Relaxed structures from a DFT study of interstitial N in LaAlO3 (R-3c)

They can include metastable forms and reference structures, such as a clean host or a free molecule. Learned potentials proposed many of the starting structures, and made any amorphous part.

A periodic cell (Al16La16NO48, atomic moments summing to 0.8 μB), relaxed in r2SCAN with forces of up to 0.26 eV/Å left:
81
Lattice="-5.3688 3.0997 8.7405 -5.3688 -3.0997 -8.7405 0 -6.1993 8.7405" pbc="T T T"
La -5.37 -3.123 -5.492
O -6.617 -2.329 -3.452
O -5.166 -4.6 -3.315
O -3.923 -2.187 -3.161
Al -5.331 -3.05 -2.222
O -6.744 -3.899 -1.256
La -5.341 -6.162 -1.133
La -8.048 -1.525 -1.092
O -5.54 -1.519 -1.099
La -2.65 -1.529 -1.079
O -4.024 -3.753 -1.031
Al -5.345 -9.243 -0.006
Al -2.69 -4.629 0.005
O -6.711 -5.479 0.844
O -9.365 -0.848 1.003
O -3.998 -0.844 1.004
O -5.15 -7.701 1.08
O -4.076 -5.254 1.144
O -7.845 -3.074 1.089
La -5.356 -3.066 1.066
O -2.482 -3.067 1.084
O -1.308 -0.651 1.16
O -6.68 -0.645 1.174
Al -5.535 -6.1 2.049
Al -8.029 -1.521 2.192
Al -2.67 -1.512 2.165
O -6.966 -6.953 2.996
O -5.641 -4.567 3.172
La -2.614 -4.525 3.231
O -9.403 -2.4 3.173
O -4.015 -2.413 3.177
N -3.425 -6.836 3.269
La -8.076 -4.633 3.271
O -1.336 -2.205 3.336
O -8.223 -0.007 3.307
La -5.317 0.006 3.269
O -2.844 0.006 3.274
O -6.704 -2.161 3.389
O -4.747 -6.916 3.456
Al -8.039 -7.707 4.326
Al -5.355 -3.1 4.346
Al -10.712 -3.07 4.36
Al -7.848 1.484 4.489
O -3.994 -4.052 5.3
O -9.363 -3.926 5.384
La -2.656 -1.508 5.444
O -6.617 0.585 5.419
O -7.865 -6.166 5.462
O -6.673 -3.758 5.549
O -1.31 -3.731 5.524
O -5.108 -1.584 5.502
La -8.03 -1.544 5.464
O -2.347 -6.234 5.555
La -5.412 -6.146 5.593
O -3.949 0.868 5.558
Al -2.649 -4.638 6.526
Al -8.039 -4.617 6.552
Al -5.321 0 6.574
O -9.373 -5.49 7.564
O -4.01 -5.512 7.555
O -2.913 -3.05 7.563
O -6.685 -0.878 7.601
O -5.53 1.594 7.634
O -6.69 -5.309 7.711
O -8.206 -3.083 7.657
La -5.361 -3.057 7.658
O -1.321 -5.232 7.756
O -4.034 -0.623 7.763
Al -5.348 -6.178 8.75
Al -2.69 -1.512 8.694
La -7.996 -4.63 9.799
O -5.169 -4.619 9.798
La -2.703 -4.628 9.783
O -6.73 -2.427 9.811
La -5.342 0.023 9.82
O -4.009 -2.211 9.899
Al -5.34 -3.102 10.946
O -6.502 -4.082 12.015
O -5.522 -1.518 12.011
O -4.039 -3.739 12.134
La -5.3 -3.078 14.191

A periodic cell (Al40La40NO120, atomic moments summing to 0.8 μB), relaxed in r2SCAN with forces of up to 0.12 eV/Å left:
201
Lattice="-2.6844 -4.6495 13.1107 8.0532 7.7492 8.7405 -13.4219 1.5498 4.3702" pbc="T T T"
O -1.292 2.191 3.234
O -2.862 -0.001 3.264
La 0.004 -0.005 3.269
O 1.382 2.437 3.32
Al -8.059 1.543 4.368
Al -2.677 1.532 4.37
O -6.76 0.631 5.423
O -1.385 0.604 5.39
O -9.443 0.906 5.496
O -4.074 0.878 5.493
O 1.304 0.897 5.493
O -7.866 3.099 5.458
La -5.365 3.066 5.472
O -2.475 3.055 5.494
La 0.013 3.096 5.458
O 2.868 3.098 5.453
Al -0.01 -0.004 6.539
Al 2.683 4.654 6.548
Al -10.735 0.005 6.555
Al -5.374 -0.015 6.555
Al -2.658 4.627 6.58
O -6.666 -0.908 7.614
O -1.316 -0.914 7.594
O -5.55 1.545 7.641
La -2.704 1.539 7.645
O -10.905 1.553 7.642
La -8.059 1.556 7.643
O -0.225 1.562 7.596
O -9.361 3.764 7.575
O 1.372 3.766 7.583
O -3.991 -0.653 7.682
O -9.341 -0.636 7.677
O -3.961 3.728 7.657
O -6.67 3.994 7.7
O -1.296 4.028 7.7
O 4.077 4.009 7.67
La 5.36 6.197 7.655
Al -2.699 -1.563 8.729
Al -8.055 -1.548 8.737
Al -10.734 3.099 8.727
Al -0.03 3.11 8.712
Al -5.371 3.091 8.752
O 1.245 2.21 9.666
O -1.395 -2.468 9.78
O -13.234 -0.005 9.832
La -10.733 0.003 9.832
O -7.882 -0.002 9.829
La -5.374 -0.007 9.836
O -2.532 -0.016 9.83
La -0.046 -0.018 9.8
O -9.431 2.207 9.781
O -4.092 2.179 9.805
La -8.048 4.641 9.838
La -2.691 4.649 9.846
O 0.163 4.645 9.846
La 2.664 4.664 9.826
O -1.404 6.833 9.811
O 3.968 6.843 9.799
O -4.082 -2.21 9.857
O -6.76 2.447 9.874
O -1.405 2.432 9.873
O -5.2 4.64 9.854
O 1.283 7.107 9.854
O 6.655 7.108 9.862
Al 2.486 1.626 10.801
Al -8.057 1.547 10.913
Al -2.722 1.539 10.931
Al -5.374 6.193 10.94
Al -0.01 6.202 10.93
Al 5.363 6.217 10.919
O 1.097 0.726 11.806
O 2.398 3.158 11.934
O -5.546 -1.559 12.017
O -0.209 -1.573 12.019
La -13.419 -1.548 12.016
O -10.904 -1.538 12.025
La -8.056 -1.549 12.017
La -2.703 -1.544 12.014
O -4.038 0.645 11.958
O -9.36 0.654 11.969
La -10.749 3.103 11.995
O -8.23 3.094 12.026
La -5.374 3.095 12.032
O -2.876 3.112 12.008
La -0.059 3.08 12.026
O -6.658 5.277 12.02
O -1.301 5.301 12.003
O 4.066 5.301 11.984
O -5.558 7.744 12.021
La 2.681 7.744 12.016
La -2.688 7.754 12.015
O -0.192 7.762 12.008
O -3.978 -3.743 12.051
O -12.055 0.908 12.051
O -6.684 0.888 12.052
O -1.434 0.872 12.117
O -3.976 5.574 12.054
O 1.379 5.603 12.069
Al -10.746 0.018 13.112
Al -5.369 -0.009 13.107
Al -0.04 0.003 13.081
Al -8.077 4.64 13.127
Al 2.662 4.633 13.094
Al -2.699 4.653 13.115
La -8.021 1.528 14.137
O 3.974 3.679 14.13
La -10.735 -3.097 14.201
O -7.883 -3.1 14.211
La -5.371 -3.101 14.195
O -2.502 -3.107 14.201
O -9.434 -0.883 14.176
O -4.05 -0.902 14.157
O -6.741 -0.664 14.239
O -12.129 -0.65 14.243
O -5.194 1.546 14.195
La -2.687 1.54 14.214
O 0.156 1.546 14.207
O -10.577 1.573 14.179
O -6.799 3.714 14.237
O -1.414 3.737 14.182
O -9.516 4.03 14.222
O -4.108 4.018 14.211
O 1.281 3.993 14.234
O -7.884 6.198 14.212
La -5.358 6.209 14.195
O -2.519 6.198 14.213
La -0.003 6.196 14.195
O 2.861 6.167 14.22
La 5.364 6.197 14.204
O -4.077 8.391 14.169
O -1.349 -0.68 14.263
La 2.633 1.562 14.335
Al -13.434 -1.559 15.295
Al -2.669 -1.564 15.291
Al -8.045 -1.55 15.308
Al -5.334 3.08 15.321
Al -0.012 3.102 15.303
O -14.725 -2.469 16.347
N -8.735 2.456 16.348
O -9.356 -2.459 16.351
O -12.043 -2.189 16.436
O -6.659 -2.218 16.433
La -10.762 -0.04 16.379
O -8.193 -0.039 16.431
La -5.325 -0.046 16.39
O -2.831 -0.003 16.376
La -0.015 -0.013 16.394
O -1.241 2.185 16.385
O -3.855 2.497 16.373
O 1.409 2.463 16.421
O 5.165 4.647 16.364
O -5.509 4.659 16.39
La -2.676 4.66 16.387
O -0.172 4.654 16.384
La 2.676 4.657 16.39
La -7.985 4.766 16.362
O -3.969 6.854 16.366
O -6.661 7.1 16.414
O -6.392 2.093 16.506
O -10.056 2.368 16.527
Al 2.687 1.546 17.507
Al -2.657 1.554 17.477
Al -5.35 6.207 17.489
Al -7.859 1.453 17.613
O -1.379 0.645 18.53
O -12.067 0.689 18.461
O 1.29 5.29 18.542
La -13.418 -1.541 18.563
O -6.714 0.53 18.611
O -9.372 0.899 18.648
O -4.061 0.895 18.59
O 1.291 0.909 18.604
La -5.313 3.102 18.579
O -2.502 3.096 18.595
La 0.004 3.097 18.574
O 2.86 3.091 18.583
O -4.067 5.299 18.555
O -6.759 5.559 18.598
O -1.391 5.56 18.602
O -7.771 3.045 18.677
Al -10.713 0.007 19.651
Al -8.035 4.631 19.666
Al 2.683 4.642 19.668
Al -2.673 4.659 19.674
O -9.335 3.732 20.745
O 1.395 3.742 20.732
La -8.04 1.538 20.786
O -10.918 1.552 20.759
O -5.536 1.563 20.755
La -2.685 1.556 20.765
O -0.179 1.559 20.751
O -3.955 3.756 20.752
O -1.278 4.023 20.791
O -6.643 4.05 20.83
Al 0 3.106 21.849
Al 5.365 3.098 21.847
Al -5.363 3.104 21.861
O -9.455 2.177 22.93
La -8.049 4.647 22.947
O -6.772 2.454 22.974
O -5.178 4.641 22.965

A periodic cell (Al16La16NO48, atomic moments summing to 0.8 μB), relaxed in r2SCAN with forces of up to 0.24 eV/Å left:
81
Lattice="-5.3688 3.0997 8.7405 -5.3688 -3.0997 -8.7405 0 -6.1993 8.7405" pbc="T T T"
La -5.349 -3.063 -5.441
Al -5.369 -6.195 -4.365
O -4.04 -2.476 -3.328
O -6.768 -2.443 -3.259
O -5.393 -4.746 -3.159
Al -5.35 -3.116 -2.168
O -5.379 -1.493 -1.159
La -5.412 -6.203 -1.129
O -3.891 -3.722 -1.133
La -8.065 -1.569 -1.085
O -6.635 -3.857 -0.964
La -2.675 -1.579 -1.035
Al -2.724 -4.665 0.007
Al -5.357 -0.017 0.023
O -4.321 -5.315 0.777
O -6.786 -0.812 0.993
O -1.42 -0.836 0.999
O -6.95 -5.562 1.103
La -5.386 -3.079 1.072
O -9.472 -0.871 1.109
O -4.098 -0.889 1.128
O -5.47 -7.82 1.167
O -8.072 -3.166 1.217
O -2.698 -3.188 1.224
Al -5.526 -6.113 2.042
Al -8.055 -1.536 2.211
Al -2.68 -1.55 2.206
O -3.912 -6.69 2.603
O -5.422 -4.536 3.099
O -8.058 0.114 3.169
O -2.672 0.078 3.181
La -8.072 -4.642 3.278
La -2.65 -4.576 3.304
O -6.637 -2.168 3.315
O -1.267 -2.197 3.29
La -5.351 -0.008 3.298
O -6.596 -6.933 3.392
O -9.328 -2.276 3.403
O -3.942 -2.293 3.412
N -3.878 -6.784 3.927
Al -8.035 -7.743 4.365
Al -5.363 -3.125 4.371
Al -7.896 1.445 4.527
O -4.082 -4.091 5.429
O -6.784 -3.929 5.358
O -1.414 -3.923 5.357
O -4.086 0.736 5.352
O -9.464 -3.994 5.461
La -8.063 -1.59 5.489
La -2.681 -1.545 5.477
O -6.726 0.506 5.498
O -8.053 -6.278 5.576
La -5.466 -6.181 5.567
O -5.297 -1.69 5.619
O -2.458 -6.387 5.789
Al -2.679 -4.687 6.575
Al -8.074 -4.65 6.556
Al -5.344 -0.035 6.584
O -8.058 -3.046 7.55
O -2.747 -3.012 7.51
La -5.372 -3.098 7.649
O -5.39 1.623 7.55
O -9.342 -5.409 7.74
O -6.66 -5.321 7.67
O -1.275 -5.244 7.702
O -3.928 -0.613 7.652
O -3.981 -5.393 7.773
O -6.597 -0.789 7.822
Al -2.73 -1.546 8.736
Al -0.027 -6.187 8.755
La -7.983 -4.735 9.734
O -4.206 -2.325 9.686
La -2.706 -4.673 9.831
La -5.372 0.015 9.849
O -6.893 -2.493 9.904
O -5.383 -4.735 9.956
Al -5.395 -3.107 10.949
O -5.384 -1.463 11.911
O -3.909 -3.731 11.987
O -6.568 -3.881 12.216
La -5.349 -3.108 14.237

A periodic cell (Al40La40NO120, charge +2, atomic moments summing to 0.8 μB), relaxed in r2SCAN:
201
Lattice="-2.6844 -4.6495 13.1107 8.0532 7.7492 8.7405 -13.4219 1.5498 4.3702" pbc="T T T"
O -2.872 -0.014 3.269
La 0.017 0.009 3.287
O -1.292 2.197 3.257
O 1.395 2.449 3.301
La -5.369 0.184 3.6
Al -8.085 1.564 4.383
Al -2.662 1.56 4.382
O -1.402 0.636 5.437
O -6.791 0.67 5.499
O -9.481 0.896 5.456
O -4.077 0.927 5.536
O 1.285 0.893 5.479
O -7.902 3.101 5.474
O -2.509 3.108 5.461
La 0.011 3.096 5.452
O 2.846 3.091 5.467
La -5.374 3.171 5.514
Al 2.688 4.657 6.539
Al -5.368 0.001 6.64
Al -0.007 -0.006 6.558
Al -2.676 4.647 6.562
O -6.649 -0.909 7.647
O -1.285 -0.906 7.634
O -10.9 1.556 7.636
O -0.171 1.55 7.643
O -3.972 3.747 7.622
O -9.338 3.754 7.634
O 1.391 3.752 7.621
La 5.417 6.157 7.578
O -9.325 -0.632 7.668
O -3.959 -0.644 7.689
O -5.531 1.548 7.681
La -2.681 1.55 7.662
La -8.059 1.555 7.657
O -6.65 4.001 7.676
O -1.288 3.998 7.682
O 4.063 3.98 7.68
Al -8.047 -1.547 8.748
Al -10.734 3.101 8.733
Al -0.02 3.088 8.733
Al -2.679 -1.551 8.752
Al -5.364 3.099 8.754
O 3.802 6.905 9.745
O -1.393 -2.458 9.819
O -13.255 -0.008 9.845
La -10.74 -0.013 9.819
O -7.884 0.004 9.845
O -2.505 0.003 9.84
La 0 -0.017 9.838
O -9.452 2.195 9.809
O -4.063 2.21 9.816
O 1.314 2.184 9.794
La 2.677 4.282 9.755
La -8.049 4.643 9.821
La -2.691 4.644 9.831
O -5.194 4.65 9.837
O 0.195 4.663 9.847
O -1.239 6.888 9.766
O 1.554 7.088 9.841
O 6.532 7.102 9.811
O -4.077 -2.185 9.857
La -5.355 0.004 9.853
O -6.759 2.457 9.863
O -1.377 2.459 9.875
N 2.671 6.552 10.419
Al -5.348 -3.091 10.909
Al -8.043 1.562 10.922
Al -2.676 1.551 10.936
Al -5.351 6.19 10.93
Al -0.06 6.132 11.018
Al 5.432 6.147 11.007
O -3.951 -3.733 12.026
O -0.162 -1.553 12.016
O -10.909 -1.531 12.008
La -8.051 -1.467 11.996
O -5.535 -1.543 12.021
La -2.682 -1.546 12.018
O -3.974 0.648 11.995
O 1.386 0.642 12
O -9.348 0.674 12
O -6.664 0.897 12.05
La -10.731 3.037 11.961
O -8.204 3.105 12.003
La -5.361 3.097 12.021
O -2.853 3.093 12.03
La -0.004 3.085 12.047
O 2.533 3.079 12.002
O -6.677 5.321 11.985
O -1.376 5.311 11.968
O 4.136 5.27 12.031
O -5.528 7.753 12.011
La -2.701 7.751 12.039
O -0.117 7.759 11.986
O -12.03 0.91 12.052
O -1.289 0.9 12.054
O -4.011 5.535 12.078
O 1.274 5.507 12.156
Al -10.743 0.002 13.114
Al -5.363 0.009 13.116
Al 0 -0.007 13.114
Al -8.026 4.634 13.099
Al -2.7 4.644 13.119
Al 2.683 4.66 13.101
O -7.875 -3.073 14.138
O -2.543 -3.117 14.221
La -10.78 -3.023 14.219
La -5.346 -3.044 14.211
O -9.443 -0.896 14.175
O -4.077 -0.901 14.183
O -12.127 -0.685 14.224
O -1.395 -0.663 14.228
O -6.75 -0.639 14.244
O -10.585 1.516 14.226
La -2.682 1.547 14.203
O 0.167 1.542 14.206
La -8.046 1.557 14.211
O -5.199 1.556 14.202
La 2.691 1.555 14.215
O 3.977 3.749 14.183
O -6.739 3.768 14.168
O -1.367 3.76 14.157
O -9.397 3.89 14.23
O -7.941 6.211 14.203
La -5.357 6.174 14.207
O -2.526 6.197 14.21
La -0.003 6.171 14.245
O 2.851 6.22 14.229
La 5.378 6.179 14.233
O -4.136 8.377 14.203
O -4.06 3.992 14.252
O 1.326 3.968 14.259
Al -13.429 -1.553 15.308
Al -8.048 -1.541 15.287
Al -2.683 -1.548 15.3
Al -10.735 3.024 15.323
Al -5.362 3.098 15.301
Al 0.008 3.091 15.287
Al -2.69 7.744 15.298
O -14.698 -2.461 16.389
O -9.356 -2.419 16.377
O -12.023 -2.197 16.408
O -6.673 -2.223 16.425
La -10.732 -0.005 16.409
O -8.204 -0.003 16.399
La -5.372 0.011 16.395
O -2.855 -0.002 16.387
La 0.005 -0.009 16.379
O -6.665 2.202 16.356
O -1.291 2.2 16.352
O -9.35 2.427 16.437
O -3.982 2.44 16.425
O 1.385 2.437 16.43
La -8.049 4.626 16.419
O -5.532 4.647 16.393
La -2.691 4.645 16.39
O -0.164 4.65 16.381
La 2.693 4.639 16.389
O 5.21 4.646 16.393
O -3.949 6.841 16.384
O -6.603 7.106 16.405
Al -8.048 1.549 17.486
Al -2.682 1.546 17.47
Al 2.699 1.545 17.471
Al -5.353 6.194 17.486
O -1.385 0.636 18.527
La 0.011 3.093 18.488
O -4.078 5.292 18.544
O 1.288 5.29 18.549
La -13.433 -1.543 18.576
O -12.133 0.645 18.555
O -6.748 0.662 18.56
O -9.432 0.884 18.61
O -4.06 0.903 18.619
O 1.318 0.882 18.602
O -7.882 3.1 18.572
La -5.362 3.104 18.576
O -2.504 3.095 18.569
O 2.876 3.096 18.557
O -6.763 5.55 18.598
O -1.397 5.559 18.589
Al -10.74 0.002 19.673
Al -8.051 4.645 19.671
Al -2.693 4.662 19.651
La -2.705 1.525 20.7
O -0.174 1.61 20.703
O -9.342 3.74 20.722
O 1.458 3.744 20.696
O -3.981 3.761 20.716
O -10.894 1.549 20.757
O -5.508 1.542 20.78
La -8.041 1.563 20.765
O -6.662 3.986 20.798
O -1.335 4.042 20.776
La -5.373 6.196 20.754
Al 0.02 3.273 21.609
Al -5.336 3.099 21.852
Al 5.345 3.099 21.851
O -9.418 2.207 22.915
La -8.035 4.648 22.943
O -6.695 2.422 23.001
O -5.199 4.638 22.956

A periodic cell (Al16La16NO48, charge +3), relaxed in HSE06 with forces of up to 0.12 eV/Å left:
81
Lattice="-5.3688 3.0997 8.7405 -5.3688 -3.0997 -8.7405 0 -6.1993 8.7405" pbc="T T T"
La -5.472 -3.09 -5.471
O -5.259 -4.528 -3.423
O -6.903 -2.372 -3.155
O -4.311 -1.964 -3.245
Al -5.404 -3.064 -2.19
O -3.899 -3.761 -1.216
La -5.397 -6.207 -1.088
O -6.585 -4.075 -1.112
La -8.041 -1.554 -1.108
O -5.541 -1.611 -0.957
La -2.751 -1.518 -1.024
Al -8.032 -4.633 -0.031
O -7.928 -3.02 0.946
O -5.318 -7.683 1.009
O -4.138 -5.238 1.039
La -5.383 -3.131 1.05
O -2.532 -3.086 1.006
O -3.983 -0.851 1.028
O -1.361 -0.666 1.064
O -6.816 -5.459 1.168
O -9.439 -0.776 1.227
O -6.773 -0.553 1.193
Al -8.006 -1.63 2.141
Al -2.571 -1.601 2.125
Al -5.377 -6.163 2.168
O -3.931 -6.86 3.106
La -4.962 -0.129 3.061
La -2.696 -4.537 3.232
O -9.283 -2.533 3.247
O -3.911 -2.411 3.223
O -6.627 -2.291 3.185
O -1.209 -2.341 3.153
O -6.611 -7.082 3.316
La -8.014 -4.657 3.251
O -5.439 -4.663 3.333
O -2.595 -0.069 3.312
O -8.174 -0.052 3.629
N -6.957 0.386 4.107
Al -5.375 -3.059 4.348
Al -8.062 -7.725 4.369
Al -3.077 -7.455 4.493
O -2.559 -6.039 5.35
O -8.043 -6.134 5.388
O -5.293 -1.495 5.378
O -4.218 0.929 5.362
La -5.53 -6.052 5.494
O -9.498 -3.902 5.548
O -4.113 -3.869 5.507
O -6.801 -3.771 5.468
O -1.416 -3.666 5.471
La -2.656 -1.554 5.484
O -7.063 0.616 5.463
La -8.127 -1.754 5.569
Al -2.697 -4.613 6.534
Al -8.095 -4.663 6.572
Al -5.296 -0.067 6.555
O -3.878 -0.705 7.528
O -9.337 -5.578 7.65
O -3.994 -5.565 7.58
O -6.679 -5.371 7.603
O -1.284 -5.378 7.574
La -5.334 -3.109 7.611
O -5.495 1.479 7.643
O -2.782 -3.154 7.728
O -8.159 -3.148 7.711
O -6.578 -0.971 7.651
Al -5.389 -6.182 8.716
Al -8.043 -1.554 8.735
La -8.083 -4.647 9.753
O -5.236 -4.589 9.757
La -2.609 -4.622 9.767
O -4.107 -2.087 9.789
La -5.335 0.053 9.784
O -6.83 -2.492 9.995
Al -5.232 -3.044 10.811
O -3.92 -3.858 11.868
O -5.507 -1.748 12.138
O -6.787 -4.537 12.279
Al -5.367 -0.007 13.092
La -5.33 -3.056 14.242
Al -5.369 -3.096 17.468

A periodic cell (Al16La16NO48, charge +2, net moment 1 μB), relaxed in HSE06 with forces of up to 0.12 eV/Å left:
81
Lattice="-5.3688 3.0997 8.7405 -5.3688 -3.0997 -8.7405 0 -6.1993 8.7405" pbc="T T T"
La -5.388 -3.077 -5.457
O -5.211 -4.561 -3.296
O -6.833 -2.374 -3.226
O -4.113 -2.138 -3.223
Al -5.461 -3.015 -2.226
La -2.512 -1.246 -1.307
La -5.401 -6.237 -1.085
O -6.566 -4.024 -1.066
O -5.556 -1.567 -1.061
La -8.068 -1.53 -1.114
O -3.775 -3.783 -1
Al -5.361 -9.291 0.015
N -3.672 -2.872 -0.032
Al -5.374 -0.023 0.007
O -2.668 -3.136 0.806
O -5.305 -7.687 1.008
O -8.066 -3.032 1.028
O -4.087 -5.28 1.086
O -6.823 -0.652 1.127
O -1.478 -0.616 1.067
O -6.812 -5.432 1.185
O -9.518 -0.797 1.197
O -4.131 -0.733 1.235
La -5.653 -3.102 1.264
Al -5.367 -6.194 2.181
Al -8.12 -1.521 2.213
Al -2.721 -1.437 2.23
O -1.286 -2.312 3.109
O -3.954 -6.926 3.217
O -3.945 -2.503 3.206
O -6.636 -7.125 3.271
La -8.094 -4.68 3.311
La -2.702 -4.678 3.31
O -9.345 -2.472 3.281
O -6.7 -2.265 3.273
La -5.371 0.029 3.284
O -5.481 -4.686 3.352
O -8.191 -0.049 3.369
O -2.769 -0.046 3.398
Al -2.698 -7.754 4.353
Al -5.36 -3.097 4.385
Al -0.006 -3.088 4.368
O -5.247 -1.481 5.348
O -7.967 -6.136 5.378
O -2.569 -6.107 5.363
La -8.004 -1.568 5.402
La -5.407 -6.179 5.467
O -9.483 -3.927 5.533
O -4.095 -3.9 5.513
O -6.779 -3.719 5.491
O -1.433 -3.656 5.451
La -2.71 -1.518 5.469
O -6.81 0.706 5.54
O -4.13 0.958 5.468
Al -2.673 -4.572 6.52
Al -8.055 -4.662 6.562
Al -5.361 -0.024 6.557
O -1.233 -5.35 7.536
O -3.902 -0.727 7.546
O -9.316 -5.606 7.646
O -3.944 -5.52 7.62
O -6.636 -5.373 7.59
La -5.311 -3.173 7.636
O -6.576 -1.052 7.647
O -8.188 -3.213 7.713
O -2.744 -3.144 7.723
O -5.461 1.471 7.749
Al -2.693 -1.557 8.726
Al -7.914 -1.819 8.75
O -5.306 -4.588 9.746
O -4.119 -2.182 9.822
La -5.288 0.001 9.825
La -8.063 -4.715 9.861
La -2.714 -4.623 9.851
O -6.789 -2.387 9.975
Al -5.374 -3.114 10.929
O -3.943 -3.834 11.939
O -6.631 -4.053 12.022
O -5.452 -1.618 12.109
Al -2.693 -4.644 13.112
La -5.303 -3.072 14.158

A periodic cell (Al16La16NO48, charge +1), relaxed in HSE06 with forces of up to 0.11 eV/Å left:
81
Lattice="-5.3688 3.0997 8.7405 -5.3688 -3.0997 -8.7405 0 -6.1993 8.7405" pbc="T T T"
La -5.385 -3.09 -5.454
O -5.219 -4.57 -3.309
O -4.135 -2.13 -3.268
O -6.836 -2.394 -3.216
Al -5.429 -3.034 -2.206
La -2.515 -1.346 -1.279
La -5.387 -6.215 -1.084
O -6.575 -4.04 -1.069
O -3.783 -3.773 -1.087
O -5.577 -1.556 -1.077
La -8.057 -1.54 -1.106
Al -5.36 -9.285 0.014
N -3.732 -2.8 -0.017
Al -5.37 -0.028 0.007
O -2.61 -3.09 0.847
O -5.289 -7.673 0.997
O -8.073 -3.029 1.017
O -4.112 -5.259 1.088
O -6.824 -0.639 1.126
O -1.457 -0.59 1.091
O -6.832 -5.446 1.198
O -9.515 -0.793 1.197
La -5.624 -3.144 1.264
O -4.132 -0.708 1.254
Al -5.37 -6.201 2.184
Al -8.112 -1.525 2.209
Al -2.717 -1.471 2.207
O -1.277 -2.311 3.127
O -3.936 -6.913 3.194
O -3.944 -2.508 3.226
O -6.622 -7.145 3.274
La -8.095 -4.671 3.31
La -2.704 -4.662 3.29
O -9.342 -2.482 3.279
O -6.699 -2.26 3.282
La -5.367 0.015 3.281
O -5.492 -4.697 3.367
O -2.769 -0.064 3.402
O -8.19 -0.048 3.365
Al -2.698 -7.748 4.347
Al -5.364 -3.097 4.393
Al -0.006 -3.091 4.369
Al -2.688 1.547 4.371
O -5.235 -1.481 5.348
O -7.956 -6.134 5.374
O -2.566 -6.112 5.354
La -8.007 -1.549 5.421
La -5.394 -6.19 5.482
O -9.488 -3.937 5.535
O -4.104 -3.913 5.524
O -6.786 -3.708 5.498
O -1.433 -3.667 5.458
La -2.7 -1.531 5.463
O -6.803 0.697 5.528
O -4.131 0.967 5.465
Al -2.675 -4.601 6.532
Al -8.055 -4.653 6.566
Al -5.348 -0.029 6.552
O -1.228 -5.354 7.543
O -3.89 -0.728 7.533
O -9.309 -5.607 7.643
O -3.942 -5.542 7.626
O -6.637 -5.362 7.592
La -5.327 -3.16 7.642
O -6.552 -1.052 7.642
O -8.189 -3.195 7.73
O -2.755 -3.158 7.734
O -5.443 1.467 7.75
Al -7.959 -1.735 8.747
Al -2.701 -1.559 8.727
O -5.307 -4.579 9.739
La -8.057 -4.694 9.85
La -2.715 -4.643 9.843
O -4.137 -2.168 9.819
La -5.317 0.01 9.815
O -6.813 -2.387 9.963
Al -5.38 -3.11 10.923
O -3.932 -3.828 11.93
O -6.621 -4.057 12.019
O -5.457 -1.625 12.114
La -5.325 -3.079 14.17

A periodic cell (Al16La16NO48, net moment 1 μB), relaxed in HSE06 with forces of up to 0.18 eV/Å left:
81
Lattice="-5.3688 3.0997 8.7405 -5.3688 -3.0997 -8.7405 0 -6.1993 8.7405" pbc="T T T"
La -5.508 -3.109 -5.513
O -5.234 -4.509 -3.448
O -6.819 -2.331 -3.188
O -4.134 -1.978 -3.133
Al -5.37 -3.072 -2.202
O -6.621 -4.095 -1.163
O -3.933 -3.857 -1.2
La -5.373 -6.214 -1.079
La -8.061 -1.544 -1.126
La -2.692 -1.537 -1.073
O -5.494 -1.654 -0.947
Al -2.683 -4.652 0.015
Al -10.72 -0.018 0.01
Al -5.396 -0.013 -0.002
O -8.038 -3.053 0.828
O -5.28 -7.682 1.022
La -5.348 -3.124 1.042
O -2.617 -3.023 0.977
O -4.124 -5.253 1.073
O -6.828 -0.625 1.067
O -1.435 -0.605 1.098
O -6.792 -5.424 1.198
O -9.476 -0.839 1.193
O -4.106 -0.779 1.18
Al -8.026 -1.747 2.061
Al -5.354 -6.177 2.21
Al -2.689 -1.564 2.17
O -6.589 -2.638 2.972
O -3.908 -6.778 3.208
O -9.295 -2.578 3.205
O -1.244 -2.312 3.159
O -6.646 -7.124 3.264
La -8.025 -4.685 3.271
La -2.69 -4.615 3.265
O -3.928 -2.479 3.267
La -5.26 0.029 3.251
O -7.588 -0.633 3.432
O -2.745 -0.082 3.38
O -5.393 -4.772 3.455
N -8.506 0.308 3.453
Al -5.384 -3.111 4.332
Al -8.059 -7.736 4.372
Al -10.718 -3.086 4.36
Al -2.693 -7.549 4.49
O -5.402 -1.44 5.257
O -8.018 -6.116 5.355
O -2.565 -5.989 5.365
O -4.134 0.94 5.448
La -5.395 -6.154 5.474
O -6.809 -3.708 5.476
O -1.41 -3.626 5.512
La -2.704 -1.549 5.46
O -9.486 -3.86 5.591
O -4.116 -3.807 5.6
La -8.063 -1.609 5.594
O -6.839 0.845 5.629
Al -5.399 0.002 6.528
Al -8.059 -4.654 6.566
Al -2.679 -4.609 6.574
O -6.632 -5.409 7.541
O -3.965 -0.845 7.462
O -3.953 -5.593 7.631
O -1.237 -5.405 7.565
O -6.627 -0.965 7.636
O -9.307 -5.586 7.653
La -5.364 -3.119 7.657
O -8.117 -3.177 7.764
O -2.745 -3.211 7.805
O -5.411 1.447 7.773
Al -2.693 -1.575 8.703
O -5.316 -4.575 9.723
La -2.696 -4.637 9.824
O -4.129 -2.162 9.839
La -5.372 -0.008 9.824
La -8.081 -4.636 9.86
O -6.814 -2.337 9.952
Al -5.382 -3.099 10.94
O -3.934 -3.886 11.898
O -6.604 -4.051 12.037
O -5.452 -1.648 12.168
La -5.36 -3.079 14.217
